Calculated properties

Q: What does LDA give for AlN (P-6m2, No. 187) (remark: doubtful: it relaxed to a cell whose proportions differ from the given one's by over 8%; without LO-TO splitting)?
A: The top optical phonon is 860 cm⁻¹.
As measured, AlN (F-43m) has a highest zone-centre phonon of 646 cm⁻¹ (film, infrared spectroscopic ellipsometry).

Q: What does PBEsol give for BaSi (Cmcm, No. 63) (remark: without LO-TO splitting)?
A: The top optical phonon is 344 cm⁻¹.

Q: What does GFN1-xTB (tight binding) give for WTiS2Se2 (P-6m2) (remark: without LO-TO splitting)?
A: The top optical phonon is 435 cm⁻¹.

Q: What does PBEsol give for O2-LiCoO2 (biaxially strained by -1.5% in the (0001) plane) (remark: without LO-TO splitting)?
A: The top optical phonon is 646 cm⁻¹.
Measurements on unstrained LiCoO2 (R-3m) find a highest zone-centre phonon of 594 cm⁻¹ (powder, Raman mapping).

Task: estimate the MACE-MPA-0 (machine-learned potential) result for ScGe2NbO6 (Amm2, No. 38) (remark: without LO-TO splitting).
Answer: top optical phonon 705 cm⁻¹

Q: What does SevenNet-l3i5 (machine-learned potential) give for VFe2Al (Fm-3m, No. 225) (biaxially strained by -1% in the (110) plane) (remark: without LO-TO splitting)?
A: The top optical phonon is 373 cm⁻¹.

Task: estimate the PBE result for GaAl2N3 (Cmc2_1, No. 36) (same cell size and shape as InAl2N3) (remark: without LO-TO splitting).
Answer: top optical phonon 623 cm⁻¹

Q: What does CHGNet 0.3.0+D3(BJ) (machine-learned potential) give for InAlN2 (P3m1, No. 156) (biaxially strained by +1.6% in the (0001) plane) (remark: without LO-TO splitting)?
A: The top optical phonon is 661 cm⁻¹.